DFT results

beta-GaS (space group P63/mmc); PBE0; static dielectric constant: 6.8 [observed: static permittivity 8.63 (average over crystal directions)]
orthorhombic lithium copper vanadate; HSE06; static dielectric constant: 14.5 [observed: static permittivity 7.4 (single crystal, along a, 2 K, linear background of quasi-static polarisation loops)]
rhombohedral Cr2O3 (chromia) (space group R-3c); r2SCAN+U, with HSE06's ε∞; static dielectric constant: 10.1 [observed: static permittivity 11.9]
tetragonal potassium azide; HSE06+D3; static dielectric constant: 5.2 [observed: static permittivity 6.9]